Calculated properties

At the r2SCAN level, an orthorhombic Cd4OS3(010) slab (Pmn21) shows a surface energy of 0.48 J/m². According to r²SCAN+rVV10, a rhombohedral Bi2PTeI(01-18) slab (R3m) has a surface energy of 0.40 J/m². At the r2SCAN level, rhombohedral Al4ZnP4S (R3m) (temperature: 300, grain: 20) shows a lattice thermal conductivity along c at 300 K by the Boltzmann equation in r2SCAN of 13.14 W/(m K). According to HSE06 with spin-orbit coupling where it matters, at 300 K, stibnite Sb2S3 (carriers: electrons) has a density-of-states mass of the electrons in HSE06 of 1.29 mₑ. According to r2SCAN, a rhombohedral Bi3O3S(11-23) slab (R-3) (remark: perhaps lowered by a distortion) has a surface energy of 0.26 J/m². According to r2SCAN, 2H-CuAlO2 (P63/mmc) has a volume of 9.9 Å³ per atom. Experimentally, it has a volume of 9.99 Å³/atom (diffraction). According to Boltzmann equation in PET-MAD, on a structure that the potential relaxed and DFT didn't, with Be's mass set to 65.4, rhombohedral Be2GeO4 (R-3) (temperature: 300, mass of: Be, mass: 65.4) has a share of the lattice thermal conductivity that is tunnelling between modes at 300 K by the Boltzmann equation in a learned potential, with one element's mass changed of 2.86 %, a share of the heat-carrying phonons' scattering that is by four-phonon collisions at 300 K by the Boltzmann equation in a learned potential, with one element's mass changed of 3.2 %, a free path beyond which half of the heat is carried at 300 K by the Boltzmann equation in a learned potential, with one element's mass changed of 142.8 nm, a lattice thermal conductivity along a at 300 K by the Boltzmann equation in a learned potential, with one element's mass changed of 20.21 W/(m K), a lattice thermal conductivity along b at 300 K by the Boltzmann equation in a learned potential, with one element's mass changed of 20.21 W/(m K) and a lattice thermal conductivity along c at 300 K by the Boltzmann equation in a learned potential, with one element's mass changed of 37.76 W/(m K). At the Boltzmann equation in r²SCAN+U, with Cs's mass set to 23 level, langbeinite-type Mo3Ni2Cs2O12 (temperature: 300, mass of: Cs, mass: 23.0) (remark: without scattering by spins) shows a mean lattice thermal conductivity at 300 K by the Boltzmann equation in r2SCAN+U, with one element's mass changed of 1.03 W/(m K), a lattice thermal conductivity in its best direction at 300 K by the Boltzmann equation in r2SCAN+U, with one element's mass changed of 1.03 W/(m K), a lattice thermal conductivity in its worst direction at 300 K by the Boltzmann equation in r2SCAN+U, with one element's mass changed of 1.03 W/(m K), a ratio of the best direction's lattice thermal conductivity to the worst's at 300 K by the Boltzmann equation in r2SCAN+U, with one element's mass changed of 1.00, a mean lattice thermal conductivity with one isotope of each element at 300 K by the Boltzmann equation in r2SCAN+U, with one element's mass changed of 1.03 W/(m K) and a lattice thermal conductivity along a at 300 K by the Boltzmann equation in r2SCAN+U, with one element's mass changed of 1.03 W/(m K). At the r2SCAN level, rocksalt EuO shows a shear modulus of 66 GPa and a Young's modulus of 163 GPa. At the MPB, on r²SCAN with the gap of HSE06 level, tetragonal AgBaHSe (P4/nmm) shows a least pitch of two waveguides at 633 nm of 674 nm. At the r²SCAN, harmonic level, behierite (TaBO4) shows a lowest optical phonon at Γ (negative if imaginary) by r2SCAN of 162 cm⁻¹, a highest phonon at Γ without the LO shift by r2SCAN of 1004 cm⁻¹, a lowest phonon among the waves that double the cell (negative if imaginary) by r2SCAN of 100 cm⁻¹, a most imaginary phonon (negative, or 0 if there is none) by r2SCAN of 0 cm⁻¹, a top of the phonon spectrum by r2SCAN of 1165 cm⁻¹ and a mean phonon frequency by r2SCAN of 545 cm⁻¹. According to r2SCAN, cubic PtO2 (Fd-3m) has a volume of 13.9 Å³ per atom.